First-principles data

ZnO (zinc(II) oxide) in F-43m, no. 216, (111) plane strained biaxially by +4.5%; PBEsol; lowest q = 0 optical phonon frequency ν_opt (minus sign if imaginary): 333.6 1/cm; average lattice thermal conductivity at 300 K: 37.73 W m-1 K-1; lattice thermal conductivity perpendicular to the c axis at 300 K: 38.73 W m-1 K-1; c-axis κ_lat at 300 K: 35.73 W m-1 K-1; direction-averaged lattice contribution to the thermal conductivity at 300 K with every element isotopically pure: 40.20 W m-1 K-1; vs observed: unstrained ZnO (P63mc): thermal conductivity = 0.6 W/(cm K), or 60 W/(m K), thermal conductivity = 54 W/(m K) (single crystal, along c, 300 K); unstrained ZnO (wurtzite, P63mc): thermal conductivity = 60 W/(m K) (in the basal plane)
zinc-blende AlAs in F-43m, +0.8% biaxial strain in the (111) plane; HSE03; computed Eg: 1.90 eV; vs observed: unstrained AlAs (F-43m): band gap = 2.23 eV
ordered Sn0.25Si0.75 in P-4m2, no. 115; PBEsol; average volume per atom: 23.2 Å^3/atom
BaBrNSr in P2/m, no. 10; HSE06@PBE; computed Eg: 2.22 eV
antiperovskite Ti3InC in Pm-3m; PBEsol; a-axis lattice constant: 4.200 Å; density: 6.062 g/cm^3; average nearest-neighbour interatomic distance: 2.274 Å; vs observed: a = 4.207 Å (perovskite, carbon content approximate)
NaLuS2 in C2/m; LDA; average volume per atom: 20.3 Å^3/atom; vs observed: NaLuS2 (R-3m): volume = 21.49 Å³/atom (293 K, diffraction)
Al4CoNi3 in Im-3m, no. 229; LDA; density of states N(E) averaged over approximately EF ± 0.4 eV: 0.555 states/eV per atom; maximum site-projected spin moment: 0.000 μ_B
2H-CuO2Sc; AM05; average volume per atom: 12.6 Å^3/atom; vs observed: volume = 12.78 Å³/atom (11 K, diffraction)
hawleyite (cadmium(II) sulfide); PBEsol (remark: doubtful); αV/3 (300 K): 3.748 ×10⁻⁶ K⁻¹; vs observed: CdS (phase not stated): linear thermal expansion coefficient = 4.2 10⁻⁶/K (polycrystal, 300 K, pressed)
LiN2P in I-42d, no. 122, uniaxially strained by -1% along [100]; r2SCAN; average volume per atom: 9.2 Å^3/atom; vs observed: unstrained LiN2P (I-42d): volume = 9.31 Å³/atom (diffraction)
CdSSeZn in P3m1, no. 156, constrained to the HgZnSSe lattice; LDA; c33: 126.4 GPa; c44: 20.16 GPa; Poisson's ratio (Voigt–Reuss–Hill average): 0.331; longitudinal sound speed in the polycrystalline material: 4.217 km/s; speed of sound (shear waves, polycrystal): 2.122 km/s; θD^el: 249.6 K
ordered MoAs0.5Sb0.5 in P-6m2, no. 187; PET-OMAD-S (machine-learned potential); average volume per atom: 17.3 Å^3/atom